{"formula": "Cd1 O1", "case": "two-dimensional structure, in-plane strain: +1.2%, biaxial", "xc": "rSCAN", "calculated electronic band gap [eV]": 0.3}
{"formula": "K1 O2 Sc1", "sg": "R-3m", "case": "+3% strain along the [1-100] axis, no transverse cell relaxation", "xc": "LDA", "calculated electronic band gap [eV]": 3.5}
{"formula": "H1 Li1 O1", "sg": "P4/nmm", "xc": "GW (G0W0@PBE)", "calculated electronic band gap [eV]": 7.5}
{"formula": "WO3", "sg": "P4/nmm", "case": "+2% uniaxial strain along [110]", "xc": "PBEsol", "calculated electronic band gap [eV]": 0.5, "experiment": "unstrained WO3 (P21/c): band gap = 2.8 eV (approximate)"}
{"formula": "Cu1 Ga1 Mg4 O6", "sg": "P2/m", "case": "at a pressure of 2 GPa", "xc": "PBE", "calculated electronic band gap [eV]": 0.4}
{"formula": "C5 Ge1 Pb6", "sg": "P3m1", "xc": "AM05", "calculated electronic band gap [eV]": 0.0}
{"formula": "Ag3 Bi2 S6 Sb1", "sg": "P-3m1", "case": "at a pressure of 1.5 GPa", "xc": "HSEsol", "calculated electronic band gap [eV]": 0.7}
{"formula": "InScO3", "sg": "P3m1", "case": "+2.4% biaxial strain in the (11-20) plane", "xc": "GLLB-SC", "calculated electronic band gap [eV]": 4.0}
{"formula": "Pb1 S2 Se2 Sn3", "case": "two-dimensional structure", "xc": "optB88-vdW", "calculated electronic band gap [eV]": 1.2}
{"formula": "LaSc2BiO6", "sg": "R32", "xc": "HSE06", "calculated electronic band gap [eV]": 2.9}
{"formula": "ScVSe2Te2", "sg": "P-6m2", "xc": "rSCAN", "calculated electronic band gap [eV]": 0.0}
{"formula": "Pb2SSe", "sg": "R-3m", "case": "+1% biaxial strain in the (11-20) plane", "xc": "PBE", "calculated electronic band gap [eV]": 0.4, "experiment": "unstrained PbS0.5Se0.5 (alloy, Fm-3m): band gap = 0.33 eV (300 K)"}